half-Heusler MnNiSb was studied in CHGNet 0.3.0 (machine-learned potential), where its average volume per atom equals 17 Å^3/atom. As measured, it has a volume of 17.16 Å³/atom (diffraction).
Within HSEsol, Sc2GaAlO6 [P-6m2] is found to have a calculated direct band gap of 5.074 eV.